Simulation summary

Ba3DyCrS6 in R-3c
functional: PBE
lattice constant a: 12.01 Å
lattice constant c: 13.54 Å

Fe2AsI, sheet
functional: PBE
lattice constant a: 3.647 Å
mean distance to the nearest neighbour: 2.513 Å
height between the outermost atoms: 3.674 Å
shortest distance from I to its first shell of neighbours: 2.755 Å
longest distance from I to its first shell of neighbours: 2.755 Å

HfTi2NiSi4 in Pm, -1% uniaxial strain along [001]
functional: PBEsol
lattice constant a: 4.967 Å
lattice constant b: 3.842 Å
lattice constant c: 6.156 Å
density: 6.425 g/cm³
mean distance to the nearest neighbour: 2.455 Å
shortest distance from Si to its first shell of neighbours: 2.276 Å

Pt3TeSe5 in Cm, -1.6% (010) biaxial strain
functional: PBE+D3(BJ)
lattice constant a: 11.58 Å
lattice constant b: 3.860 Å
lattice constant c: 8.070 Å
density: 10.21 g/cm³
mean distance to the nearest neighbour: 2.530 Å
shortest distance from Te to its first shell of neighbours: 2.629 Å

LaNi12C6 in R-3m
functional: PBE
lattice constant a: 9.386 Å
lattice constant c: 7.477 Å

BaAl4 in I4/mmm
functional: r2SCAN
lattice constant a: 4.568 Å
lattice constant c: 11.30 Å
density: 3.454 g/cm³
mean distance to the nearest neighbour: 2.868 Å
shortest distance from Ba to its first shell of neighbours: 3.501 Å
longest distance from Ba to its first shell of neighbours: 3.633 Å
measured: a = 4.54, c = 11.16 Å (body-centred tetragonal), density = 3.54 g/cm³ (X-ray density)

delafossite CuScO2 in R-3m
functional: PBEsol
lattice constant a: 3.198 Å
lattice constant c: 17.05 Å
density: 4.635 g/cm³
mean distance to the nearest neighbour: 1.898 Å
measured: a = 3.216, c = 17.089 Å (diffraction)

TiNb5CN5 in P3m1, at 8 GPa
functional: r2SCAN
lattice constant a: 3.075 Å
lattice constant c: 15.22 Å
density: 7.920 g/cm³
mean distance to the nearest neighbour: 2.159 Å
mean distance from the Ti site to its 6 nearest neighbours: 2.125 Å

Ge3SiO8 in C2, +2% biaxial strain in the (001) plane
functional: r2SCAN
lattice constant a: 7.187 Å
lattice constant b: 7.179 Å
lattice constant c: 6.987 Å
density: 3.445 g/cm³
mean distance to the nearest neighbour: 1.693 Å
shortest distance from Si to its first shell of neighbours: 1.622 Å

VCr2Re9B4 in Amm2
functional: PBE
lattice constant a: 14.28 Å
lattice constant b: 2.927 Å
lattice constant c: 9.246 Å

LaMnAl4 in Pmma
functional: PBE
lattice constant a: 7.801 Å
lattice constant b: 4.111 Å
lattice constant c: 7.060 Å

Nd2CoO4 in Fmmm
functional: PBEsol
remark: not the ground state
lattice constant a: 5.214 Å
lattice constant b: 5.274 Å
lattice constant c: 12.28 Å
density: 8.092 g/cm³
mean distance to the nearest neighbour: 2.066 Å

Mg2AsI in R3m, +1.5% (0001) biaxial strain
functional: PBEsol
lattice constant a: 4.486 Å
lattice constant c: 21.91 Å
density: 3.267 g/cm³
mean distance to the nearest neighbour: 2.624 Å
shortest distance from I to its first shell of neighbours: 2.957 Å
longest distance from I to its first shell of neighbours: 3.282 Å

CoNiB2 in P2_1/m, ε_[001] = -0.8%, uniaxial
functional: PBEsol
lattice constant a: 3.887 Å
lattice constant b: 2.991 Å
lattice constant c: 5.567 Å
density: 7.525 g/cm³
mean distance to the nearest neighbour: 1.935 Å
shortest distance from Ni to its first shell of neighbours: 2.074 Å

ordered Sn0.5Si4.5C in P3, -1% (0001) biaxial strain
functional: PBE
lattice constant a: 6.265 Å
lattice constant c: 6.073 Å
density: 3.182 g/cm³
mean distance to the nearest neighbour: 2.009 Å
shortest distance from Si to its first shell of neighbours: 1.896 Å
longest distance from Si to its first shell of neighbours: 2.381 Å

NbW2Mo2 in Fmm2, +0.75% (001) biaxial strain
functional: PBEsol
lattice constant a: 3.186 Å
lattice constant b: 4.510 Å
lattice constant c: 22.26 Å
density: 13.55 g/cm³
mean distance to the nearest neighbour: 2.716 Å
shortest distance from W to its first shell of neighbours: 2.701 Å